Calculated properties

Q: What does GGA-PBEsol give for a sheet of PdTa2Te3Se3 (remark: doubtful)?
A: The work function is 4.65 eV.

Task: estimate the GGA-PBEsol result for the (100) NbReSi4 surface in C2/m, #12 (15.8 Å thin film).
Answer: work function 5.02 eV

Q: What does HSE06@PBE give for ordered Ba0.5Sr0.5FI in Imma, #74?
A: The calculated band gap is 5.22 eV.

Task: estimate the PBE+D3(BJ) result for kochkarite (PbBi4Te7) in P-3m1, #164.
Answer: lattice constant a 4.412 Å and lattice constant c 23.78 Å
When it is measured, a = 4.423, c = 23.879 Å (powder, X-ray diffraction).

Task: estimate the rVV10 result for an atomically thin sheet of herzenbergite (SnS) (2L).
Answer: calculated smallest direct gap 1.472 eV
In the lab, bulk SnS (orthorhombic layered, Pnma) shows a smallest direct gap of 1.33 eV (single crystal, 300 K, spectroscopic ellipsometry).

Q: What does HSE06@PBE give for the (100) CdZn2Te3 surface in I-4m2, #119 (8.8 Å thin film)?
A: The calculated band gap is 2.42 eV.

Q: What does PBE+D3(BJ) give for a sheet of WSTe in P63mc (1 layer)?
A: The cleavage energy is 0.70 J/m2.

Q: What does GGA-PBEsol give for the (001) anosovite-type Ta3N5 surface (15.4 Å thin film)?
A: The electron affinity is 3.60 eV.

Task: estimate the PBE+D3(BJ) result for the H_O defect in α-SnO in P4/nmm, #129 (biaxial ε_∥ = -0.75% on (001), 12.5% H).
Answer: lattice constant a 3.808 Å, lattice constant c 4.723 Å, mean distance from the doped site to its 4 nearest neighbours 2.278 Å and change in volume per atom -1.259 %

Q: What does PBE+D3(BJ) give for an atomically thin sheet of CuTeBr in Fddd, #70 (1-layer-thick film)?
A: The hole mass (harmonic mean over directions) is 3.894 m_e.

Q: What does PET-MAD-S 1.6 (machine-learned potential) give for MgCuPI in Pmm2?
A: The bulk modulus is 39 GPa.

Q: What does GGA-PBEsol give for ordered Cs0.5Rb2.5AuGe4 in Pmm2, #25?
A: The mean distance from Cs to its 12 nearest neighbours is 3.796 Å.

Task: estimate the PET-OMat-S (machine-learned potential) result for the Mg_Te^× defect (site 1 of 5) in ordered Mg0.4Hg0.2Zn0.4Te in Cm, #8 (30-atom cell, chemical potentials of the pure elements).
Answer: formation energy 2.20 eV

Q: What does GGA-PBEsol give for a (100) thin film of Ag3Sn (approximately 7 Å thick, with Cu on the outermost Ag sites)?
A: The mean distance to the nearest neighbour is 2.690 Å, the height between the outermost atoms is 4.866 Å and the distance from a replaced site to the nearest atom of the rest of the film is 2.656 Å.

Task: estimate the r²SCAN result for the V_F^× defect in α-PbO2-type ZnF2 (24-atom simulation cell).
Answer: mean outward shift of the defect site's first shell of neighbours -0.077 Å and largest shift of a host atom 0.224 Å

Q: What does PBE+D3 give for Ga2CS in P3m1, #156 (with +2% equibiaxial strain parallel to (0001) in the ordered crystal's frame)?
A: The calculated widest gap near the Fermi level is 0.999 eV and the calculated gap between filled and empty levels is 0.999 eV.